First-principles data

Task: estimate the HSE result for hexagonal TaSi2 (at p = 10 GPa).
Answer: average DOS within approximately ±0.2 eV of the Fermi level 0.253 states/eV per atom

Task: estimate the GGA-PBEsol result for Rb4ZnSb2 [R-3m].
Answer: directionally averaged hole effective mass (harmonic mean) 1.679 mₑ, Voigt–Reuss–Hill shear modulus 5.18 GPa, Hill Young's modulus EH 13.64 GPa, elastic tensor component C11 21.38 GPa and elastic tensor component C12 7.67 GPa

Q: What does DFT-LDA give for Rb3KH4 [Cmmm, orthorhombic] (remark: doubtful)?
A: The directionally averaged hole effective mass (harmonic mean) is 0.559 mₑ.

Task: estimate the GGA-PBEsol result for KGaTe2 [I4/mcm, tetragonal] (remark: without LO-TO splitting).
Answer: maximum zone-center phonon frequency (no LO-TO splitting) 223 cm^-1

Q: What does MS0 give for Ca4AsPF2 [Pmm2, orthorhombic]?
A: The average volume per atom is 22.2 Å³/atom.

Task: estimate the MS0 result for Ga2Al2BAs5 [R3m, rhombohedral].
Answer: computed Eg^dir 0.653 eV

Q: What does PET-OMAD-S (machine-learned potential) give for Cd2Sn2S3Se [R3m, rhombohedral]?
A: The elastic tensor component C44 is 31.33 GPa, the Hill-averaged Poisson ratio is 0.337, the longitudinal sound velocity vl (polycrystalline) is 4.020 km s⁻¹, the S-wave velocity of the polycrystalline material is 1.992 km s⁻¹ and the ΘD (elastic) is 236.7 K.

Q: What does PET-OMat-S (machine-learned potential) give for Mg3BN3 [P63/mmc]?
A: The average volume per atom is 12.7 Å³/atom.
In the lab, Mg3BN3 (P63/mmc) shows a volume of 12.46 Å³/atom (diffraction).

Task: estimate the HSE12s result for La2Pd2PBiO2 [P4mm].
Answer: average DOS within approximately ±0.2 eV of the Fermi level 0.365 states/eV per atom

Task: estimate the r2SCAN+D3(BJ) result for rhombohedral Bi2Te3 [R-3m] (at 1.5 GPa) (remark: without LO-TO splitting).
Answer: maximum zone-center phonon frequency (no LO-TO splitting) 149 cm^-1
Experimentally, Bi2Te3 (tetradymite, R-3m) at ambient pressure has a highest zone-centre phonon of 134 cm⁻¹ (Raman spectroscopy).

Task: estimate the AM05 result for TiPd3Si8 [Pm-3m, cubic].
Answer: heat of formation -0.21 eV per atom

Q: What does HSE give for V3WSi2C2 [P3m1, trigonal]?
A: The computed energy gap is 0.00 eV.

Task: estimate the r2SCAN+rVV10 result for NiSnSeS2 [C2/m, monoclinic].
Answer: lowest q = 0 optical phonon frequency ν_opt (minus sign if imaginary) 29.73 cm^-1

Q: What does PET-OMAD-S+D3(BJ) (machine-learned potential) give for BrI [Cmcm, orthorhombic]?
A: The highest Γ-point phonon frequency of the simulation cell is 183.4 cm^-1.

Q: What does PET-MAD-S 1.6+D3(BJ) (machine-learned potential) give for monoclinic NO2 [P21/c, monoclinic] (remark: without LO-TO splitting)?
A: The maximum zone-center phonon frequency (no LO-TO splitting) is 1794 cm^-1.
Measurements on NO2 (Im-3) find a highest zone-centre phonon of 1724 cm⁻¹ (Raman).

Q: What does GGA-PBEsol give for Nb2W3Cr4 [P-3m1, trigonal]?
A: The average volume per atom is 14.1 Å³/atom.

Q: What does vdW-DF2 give for Ga3P2As [P63mc, hexagonal] (remark: doubtful: the gap is so narrow that the bands may be crossed or inverted)?
A: The computed Eg^dir is 0.078 eV.

Q: What does HSE give for InGa4P2As3 [R3m, rhombohedral] (-1.2% (0001) biaxial strain)?
A: The average volume per atom is 22.5 Å³/atom.

Task: estimate the SCAN+rVV10 result for Zr2TiSb [P4/mmm].
Answer: heat of formation -0.46 eV per atom

Task: estimate the GGA-PBEsol result for MgPd2Zn [P4/mmm].
Answer: ΘD (elastic) 325.9 K

Task: estimate the HSE12s result for B20 CoSi [P213, cubic] (uniaxially strained by +2.4% along [110], zero transverse strain).
Answer: computed energy gap 0.00 eV

Task: estimate the rVV10 result for MgIn2SnO6 [P-3m1].
Answer: average volume per atom 13.4 Å³/atom

Q: What does SevenNet-l3i5 (machine-learned potential) give for Sr2GeO4 [Ama2, orthorhombic]?
A: The average volume per atom is 16.1 Å³/atom.

Task: estimate the rVV10 result for HfIn2 [P4/mmm, tetragonal].
Answer: average DOS within approximately ±0.2 eV of the Fermi level 0.696 states/eV per atom and mean Fermi speed 5.170 10⁵ m/s